Ni7B (R-3); DFT-r2SCAN; mean atomic volume 10.1 Å³/atom
ScTa3N6 (R3); DFT-r2SCAN; mean atomic volume 11.7 Å³/atom
Co3WN5 (P3m1); DFT-r2SCAN; mean atomic volume 9.8 Å³/atom
Mg3O2(SeO3) (P-1); r2SCAN+rVV10; mean atomic volume 12.8 Å³/atom
ZrNb3C4 (R-3m); DFT-r2SCAN; mean atomic volume 11.7 Å³/atom
CuTe (P-3m1), no spin; r2SCAN+rVV10; mean atomic volume 23.5 Å³/atom [expt.: CuTe (Pmmn): volume 21.37 Å³/atom (diffraction)]
TiNbFe2Ru2Sn2 (P-4m2); DFT-r2SCAN; mean atomic volume 15.2 Å³/atom
PAt3O4 (Pbcn); r2SCAN+rVV10; mean atomic volume 22.8 Å³/atom
Mo6Fe5BeB6 (Pmn21); DFT-r2SCAN; mean atomic volume 10.3 Å³/atom
CuGaMoO5 (Pbcn); DFT-r2SCAN; mean atomic volume 11.2 Å³/atom
Ba3IrO6 (P21/c); DFT-r2SCAN; mean atomic volume 16.8 Å³/atom
U3N5 (C2/c); DFT-r2SCAN; mean atomic volume 14.2 Å³/atom
LaYMgO4 (P21/m); r2SCAN+rVV10; mean atomic volume 13.8 Å³/atom
GaCrMoTe4 (P3m1); r2SCAN+rVV10; mean atomic volume 26.1 Å³/atom
Rh2WO7 (Pmm2); r2SCAN+rVV10; mean atomic volume 12.1 Å³/atom
CSb3 (C2/m); r2SCAN+rVV10; mean atomic volume 25.8 Å³/atom
Cu2ZnSnO4 (I-42m); r2SCAN+rVV10; mean atomic volume 11.6 Å³/atom
ScVWO7 (R-3m); r2SCAN+rVV10; mean atomic volume 14.4 Å³/atom
Ti2Si2O7 (C2/c); r2SCAN+U; mean atomic volume 11.1 Å³/atom
PtO(SeO4) (P21/c); r2SCAN+rVV10; mean atomic volume 12.6 Å³/atom
MgSc3GeN5 (P1); DFT-r2SCAN; mean atomic volume 11.5 Å³/atom
Pt4Ge (P4/nmm); DFT-r2SCAN; mean atomic volume 16.1 Å³/atom
BiCuInSe4 (P3m1); r2SCAN+rVV10; mean atomic volume 24.9 Å³/atom
Zn9Ti3V4N16 (P-4); DFT-r2SCAN; mean atomic volume 11.6 Å³/atom